DFT-PBEsol gives Ag₂S (space group Cmcm, orthorhombic) (+1.2% biaxial strain in the (100) plane) (remark: doubtful) a ⟨ε∞⟩ of 10.07 and a direction-averaged n(0) of 3.173. In experiments on unstrained Ag2S (P21/c), the refractive index is 3.55 (at 589 nm, only one index listed).
PBE+D3(BJ) predicts that ZnSiN2 (space group R3m) (at 9 GPa) (remark: doubtful) has a ⟨ε∞⟩ of 5.714.
DFT-PBE gives perovskite KMgF3 (space group Pm-3m) (+1% biaxial strain in the (001) plane) a ⟨ε∞⟩ of 2.064, a direction-averaged n(0) of 1.437 and a birefringence n∥ − n⊥ relative to the optic axis of -0.002. In the lab, unstrained KMgF3 (Pm-3m) shows an electronic permittivity of 1.85 (single crystal, infrared reflectivity at room temperature) and a refractive index of 1.404 (powder, at 589 nm, grain immersion).
DFT (LDA) gives A-type Y₂O₃ a ⟨ε∞⟩ of 4.483. Measurements on Y2O3 (Ia-3) find an electronic permittivity of 3.72 (square of refractive index).